Calculated properties

Formula; Space group; System; observed; Functional; Remark; Result
ordered Ge0.25Si0.75; #160; -; -; PET-OMAD-S (machine-learned potential); -; atomic volume 20.6 A^3/atom
ordered Hg0.25Zn0.75O; #115; -; -; r2SCAN meta-GGA; -; atomic volume 13.0 A^3/atom
MgTaNi2; #225; -; -; BEEF-vdW; -; compression modulus 152 GPa
KLiCu2Br4; #23; -1% [010] uniaxial strain; -; HISS; -; calculated band gap Eg 4.02 eV
Sn2ZrF8; C2/m; -; -; rVV10; -; formation energy -3.07 eV per atom
ScGa2AlN4; P3m1; -1.5% biaxial strain in the (0001) plane; -; DFT (PBEsol); -; "ΔE vs. the undeformed cell 6.344 meV atom⁻¹; average in-plane stress (tensile positive) -5.507 GPa"
VMoSe2Te2; P-6m2; -; -; r2SCAN+rVV10; -; net spin moment 0.17 μB per atom
Li2Ge2AsP; Pm; -; -; B3PW91; doubtful; calculated band gap Eg 1.00 eV
double perovskite Ba2ScTaO6; #225; -; band gap 4.66 eV (powder, diffuse reflectance); HSE06 hybrid DFT; -; calculated minimum direct band gap 4.660 eV
Al6As5Sb; #115; at p = 2 GPa; -; r2SCANh; -; calculated minimum direct band gap 1.841 eV
MnCoB; #46; -; -; r2SCAN meta-GGA; -; average distance between Co and its 15 nearest neighbours 2.513 angstrom
BeO; P42/mnm; +2.4% biaxial strain in the (001) plane, other dimensions held; -; r2SCAN meta-GGA; -; "mean nearest-neighbour distance 1.632 angstrom; minimum distance from O to its nearest neighbors 1.632 angstrom; longest O bond length in the first coordination shell 1.706 angstrom"
LuNi2P2; #164; -; -; SCAN+rVV10; -; formation energy -0.98 eV per atom
CaPbSSe; #160; -; -; r2SCAN meta-GGA; -; calculated minimum direct band gap 1.992 eV
MgTi2Pt3; P4/mmm; -; -; HSE06 hybrid DFT; -; atomic volume 15.3 A^3/atom
ZnPbF6; #148; +2% [1-100] uniaxial strain; -; GW (G0W0@r2SCAN); -; calculated band gap Eg 5.10 eV
Ga2InNAs2; Imm2; -; -; r2SCAN meta-GGA; -; "crystal density 5.807 g/cm³; mean nearest-neighbour distance 2.160 angstrom; average distance between As and its 4 nearest neighbours 2.489 angstrom"
AuCd; R-3m; -; -; r2SCAN meta-GGA; doubtful: two programs disagree under PBEsol; c-axis length 14.04 angstrom
RbAgMg2Sb2; #99; -; -; PET-OMAD-S (machine-learned potential); -; atomic volume 30.4 A^3/atom
YRhAuCu; #47; cell parameters taken from YRhAuAg; -; r2SCAN meta-GGA; -; "electron-phonon coupling constant λ 0.119; mean free path of electrons at 300 K 33.95 nm"
Sr3Mn2O8; #166; -; -; PET-OMat-S (machine-learned potential); -; "single-crystal elastic constant C44 28.39 GPa; maximum zone-centre phonon frequency ω_max of the modelled cell 841.7 1/cm; VRH Poisson's ratio 0.319; polycrystalline longitudinal sound velocity 5.177 km s⁻¹; speed of sound (shear waves, polycrystal) 2.669 km s⁻¹; ΘD (elastic) 367.1 K"
ordered Mg0.5Zn0.5O; #129; -1.5% [100] uniaxial strain; -; r2SCAN meta-GGA; -; "c-axis length 8.527 angstrom; crystal density 5.343 g/cm³; mean nearest-neighbour distance 2.104 angstrom; minimum distance from O to its nearest neighbors 2.103 angstrom; longest O bond length in the first coordination shell 2.163 angstrom; average transverse strain 0.381 %"
AuHg2GaTe4; #121; -; -; MACE-MPA-0 (machine-learned potential); -; formation energy -0.23 eV per atom
Pt3Al; I4/mcm; -; -; r2SCAN meta-GGA; -; atomic volume 14.8 A^3/atom
ordered CaSe0.75Te0.25; #139; -; -; r2SCAN meta-GGA; without LO-TO splitting; highest Γ-point phonon frequency 230 1/cm
YSc2N; #166; -; -; MACE-MPA-0 (machine-learned potential); -; "single-crystal elastic constant C44 23.76 GPa; VRH Poisson's ratio 0.280; polycrystalline longitudinal sound velocity 5.753 km s⁻¹; speed of sound (shear waves, polycrystal) 3.180 km s⁻¹; ΘD (elastic) 389.7 K"
As4O5; #11; -; -; HSE06+D3(BJ); -; atomic volume 17.4 A^3/atom
MgHg2Te3; P3m1; -; -; DFT (PBEsol); -; calculated band gap Eg 0.00 eV
GaSnO3; P-31m; -; -; PET-OMat-S (machine-learned potential); -; "G_VRH 40.36 GPa; polycrystalline Young's modulus (Hill) 106.1 GPa; single-crystal elastic constant C11 203.4 GPa; single-crystal elastic constant C12 76.53 GPa; single-crystal elastic constant C13 55.26 GPa; single-crystal elastic constant C33 115.9 GPa"
Ta2W2MoN5; P3m1; +2.4% uniaxial strain along [0001]; -; HSE06 hybrid DFT; -; "N(E) within ~0.2 eV of EF 0.360 states/eV per atom; ΔE vs. the undeformed cell 10.66 meV atom⁻¹; uniaxial stress (+ tensile, − compressive) 14.18 GPa"
BeZn4SeTe4; #44; +0.5% equibiaxial strain in (100); -; TASK; -; calculated band gap Eg 2.70 eV
NbSnO4; P213; -; -; CHGNet 0.3.0 (machine-learned potential); -; compression modulus 20 GPa